Simulation summary

Within DFT (PBEsol), the (100) tetragonal Ti₂Mo₂CN surface in I4̄m2 (4.2 Å film) is found to have a work function of 3.98 eV.
the (112̄0) hexagonal ScGa₃C₃ surface in P6̄m2 (3.4 Å film) was studied in DFT (LDA), where its work function equals 4.01 eV.
Within DFT (LDA), the (110) cubic PtNiSi surface in F4̄3m (7.7 Å film) is found to have a work function of 5.15 eV.
Within DFT (PBEsol), the (010) orthorhombic FeNiGe₂ surface in Pmn2₁ (5.5 Å film) (remark: doubtful) is found to have a work function of 4.88 eV.
Within DFT (PBE), a (110)-oriented surface of tetragonal NbTe₄ (niobium tetratelluride) in P4/mcc (9.4 Å film) is found to have a work function of 4.11 eV.
When CoSi2 (Fm-3m) is measured, the work function is 4.77 eV (photoemission in ultrahigh vacuum). Within DFT (LDA), the (111) fluorite-type cobalt disilicide surface (12.3 Å film) is found to have a work function of 5.14 eV.
Within PBE+D3(BJ), the (0001) hexagonal CdIn₃ surface in P6₃/mmc (13.5 Å film) is found to have a work function of 3.80 eV.
Within DFT (PBEsol), the (112̄0) rhombohedral Pb₂STe surface in R3̄m (6.5 Å film) is found to have a work function of 4.40 eV.
Within DFT (PBE), the (110) tetragonal YInN₂ surface in P4/mmm (7.1 Å film) is found to have a work function of 3.67 eV.
As measured, Ge (diamond, Fd-3m) has a work function of 5 eV. Within PW91, the (0001) surface of hcp Ge in P63/mmc (7.5 Å film) is found to have a work function of 4.54 eV.
Within PBE+D3(BJ), an ultrathin sheet of monoclinic InScTe₃ in Cm (2 layers) (remark: doubtful) is found to have a work function of 4.72 eV.
A sheet of ZrSeTe in P3m1 (1 layer) was studied in PBE+D3(BJ), where its work function equals 4.93 eV.
A slab model of the (001) surface of MoAs (molybdenum monoarsenide) (about 10 Å thick, with Ta for the outermost Mo) was studied in DFT (PBE), where its work function equals 3.46 eV.
the (100) tetragonal LaCu₂Si₂ surface in I4/mmm (4.1 Å film) was studied in DFT (PBEsol), where its work function equals 3.77 eV.
A (100)-oriented surface of orthorhombic TiSi (titanium monosilicide) in Cmmm (9.0 Å film) was studied in DFT (r2SCAN), where its work function equals 3.89 eV.
Within DFT (PBEsol), a (100)-oriented surface of lautite (CuAsS) (22.5 Å film) is found to have a work function of 4.35 eV.
the (110) orthorhombic Au₂PbP₂ surface in Cmcm (6.4 Å film) was studied in DFT (LDA), where its work function equals 4.81 eV.
Within DFT (LDA), an ultrathin sheet of InGa₂Sb₃Te₉ (remark: doubtful) is found to have a work function of 5.10 eV.
The (001) surface of MoPt2 in Immm (16.7 Å film) was studied in DFT (PBE), where its work function equals 5.40 eV.
In the lab, ZrN (Fm-3m) shows a work function of 3.9 eV. Within DFT (LDA), the (001) cubic zirconium nitride surface (13.7 Å film) is found to have a work function of 2.73 eV.
Within DFT (LDA), the (100) orthorhombic RhCuF₈ surface in Imm2 (9.3 Å film) is found to have a work function of 8.93 eV.
The (10-10) surface of Hf2CO in R-3m (3.7 Å film) was studied in DFT (PBE), where its work function equals 3.06 eV.
In experiments on the (001) surface of Mo (Im-3m), the work function is 4.5 eV (single crystal, (001) face, thermionic emission). the (001) bcc molybdenum surface (9.5 Å film) was studied in optB88-vdW, where its work function equals 4.09 eV.
Within DFT (PBEsol), a (001) film of MgHg2 (about 14 Å thick (on the ordered crystal's own axes), with Pb for the outermost Hg) is found to have a work function of 3.69 eV.